Calculated properties

Q: What does PET-OMat-S (machine-learned potential) give for Ge6SSe2Te3 (C2/m) (remark: without LO-TO splitting)?
A: The ω_max(Γ) is 171 cm^-1.

Q: What does PBE0@PBE give for BaCl2 (Fm-3m, no. 225) (at the lattice parameters of SrCl2)?
A: The calculated bandgap is 7.7 eV.

Q: What does DFT (r2SCAN) give for MnSe (P63/mmc) (+1% uniaxial strain along [0001]) (remark: without LO-TO splitting)?
A: The ω_max(Γ) is 216 cm^-1.

Task: estimate the DFT-PBE result for Mn (Im-3m) (remark: not the ground state).
Answer: mean atomic volume 11 A^3/atom
In the lab, Mn (I-43m) shows a volume of 12.20 Å³/atom (diffraction).

Task: estimate the DFT-PBEsol result for TaN (I41md, no. 109) ((001) in-plane biaxial strain of +2%, no out-of-plane cell relaxation).
Answer: average electron effective mass 0.50 m0

Task: estimate the DFT (LDA) result for NaGaSeTe (R3m, no. 160) (at the lattice parameters of InGaSeTe).
Answer: density of states within about 0.2 eV of the Fermi energy 0.703 states/eV per atom and Fermi-surface average of v_F 2.425 10⁵ m/s

Task: estimate the DFT-PBE result for a two-dimensional crystal of NbS2.
Answer: lowest ω_opt(Γ) (< 0 if imaginary) 217.7 cm^-1

Task: estimate the HSE03 result for LaSc2S4I (P4/mmm, no. 123) (-2% strain applied along the [100] axis).
Answer: calculated E_g^dir 1.328 eV

Q: What does DFT-PBEsol give for alpha-BiFeO3 (at 10 GPa)?
A: The lowest ω_opt(Γ) (< 0 if imaginary) is 106.5 cm^-1.

Task: estimate the DFT-PBE result for Fe3Co (R-3m, no. 166) ([11-20] axis strained by +1%, remaining dimensions unchanged).
Answer: average nearest-neighbor distance ⟨d_NN⟩ 2.467 Å, minimum first-shell distance around Co 2.490 Å and longest Co bond length in the first coordination shell 2.508 Å

Task: estimate the MACE-MPA-0 (machine-learned potential) result for Hf3Zr2O10 (I4/mmm, no. 139).
Answer: bulk elastic modulus 240 GPa

Task: estimate the PET-OMat-S (machine-learned potential) result for TaWP2Cl2 (P-6m2, no. 187) (remark: doubtful: it includes the strain energy of another functional's geometry).
Answer: heat of formation 0.0 eV per atom

Q: What does WC give for Li2InCd (Fm-3m, no. 225) (at 2 GPa)?
A: The density of states within about 0.2 eV of the Fermi energy is 0.268 states/eV per atom.

Q: What does GFN1-xTB (tight binding) give for TiMoS4 (P-6m2) (-3% biaxial strain in the (0001) plane) (remark: doubtful: it relaxed to a cell whose proportions differ from the given one's by over 8%)?
A: The energy relative to the unstrained structure is 18.66 meV atom⁻¹ and the mean in-plane stress (negative in compression) is -6.186 GPa.

Task: estimate the PET-OMAD-S+D3(BJ) (machine-learned potential) result for AlCl3 (C2/m, no. 12) (+0.5% strain applied along the [010] axis).
Answer: energy relative to the unstrained structure 0.107 meV atom⁻¹ and uniaxial stress (tension positive) 0.335 GPa

Q: What does PBEsol+D3 give for K3RbSeTe4 (Ima2, no. 46)?
A: The heat of formation is -0.6 eV per atom.